DFT results

Crystal; Space group; System; experiment; Method; Result
ordered Sn0.25Ge0.25Si0.5O2; Cmm2; -; -; DFT (r2SCAN); me* 0.33 m0
arsenic triselenide; -; two-dimensional crystal, uniaxial ε = +1.2% along the shortest lattice translation; -; DFT (LDA); "E(ε) − E(0) 0.822 meV per atom; uniaxial stress (tension positive) 0.765 N/m"
ordered In0.5Al0.5As0.5Sb0.5; Pmm2; -; -; DFT-PBE; calculated smallest valence-to-conduction band gap at the same k-point 0.225 eV
TmVP4; Pbam; -; -; DFT-PBE; heat of formation -0.52 eV per atom
barium aluminum tin oxide (BaAl2SnO6); P4/mmm; -; -; SCAN; mean density of states in a window of roughly ±0.2 eV centred on EF 0.158 states/eV per atom
Na6CO; P-6m2; -; -; DFT-PBE; "density 1.866 g/cc; avg. NN distance rNN 2.542 angstrom; a-axis length 4.639 angstrom; c-axis lattice parameter 7.925 angstrom; mean bond length between the O site and its 11 nearest neighbours 2.862 angstrom"
ScGe2SbTe5; P3m1; under biaxial strain of -1.2% in the (0001) plane; -; DFT (LDA); "E(ε) − E(0) 2.461 meV per atom; mean biaxial stress (tension positive) -1.160 GPa"
ordered Na0.25Rb0.75H; Pmmm; uniaxial [010] strain of +0.5%; -; CHGNet 0.3.0 (machine-learned potential); "E(ε) − E(0) 0.052 meV per atom; stress along the uniaxial loading direction (positive for tension) 0.139 GPa"
PdIn; Pm-3m; -3% uniaxial strain along [110]; -; DFT-PBEsol; "density 10.81 g/cc; avg. NN distance rNN 2.787 angstrom; shortest In–neighbor distance in the first coordination shell 2.787 angstrom; longest center-to-vertex distance in the In coordination polyhedron 2.826 angstrom; mean strain normal to the load axis 1.306 %"
NbTiS4; P-3m1; on the lattice of NbSnS4; -; PBE+D3(BJ); calculated band gap Eg 0.00 eV
face-centered cubic magnesium; -; -; -; revPBE; mean density of states in a window of roughly ±0.2 eV centred on EF 0.471 states/eV per atom
ordered Cd0.2Zn0.8Se; I-4m2; -; -; Stillinger-Weber (force field); cell volume per atom 23.7 A^3/atom
gadolinium manganese boride (GdMn4B4); P42/nmc; -; -; PBE+U; highest spin magnetic moment among all atomic sites 6.880 μ_B
zirconium platinum selenide (ZrPtSe4); P2/m; uniaxial [100] strain of -1.5%; -; DFT (LDA); "E(ε) − E(0) 0.578 meV per atom; stress along the uniaxial loading direction (positive for tension) -0.589 GPa"
purple plague (AuAl2); -; -; volume = 18.00 Å³/atom (diffraction); CHGNet 0.3.0 (machine-learned potential); cell volume per atom 18.5 A^3/atom
calcite-type InBO3; R-3c; -0.5% biaxial strain in the (0001) plane; -; PET-MAD-S 1.6 (machine-learned potential); "E(ε) − E(0) 0.520 meV per atom; mean biaxial stress (tension positive) -1.589 GPa"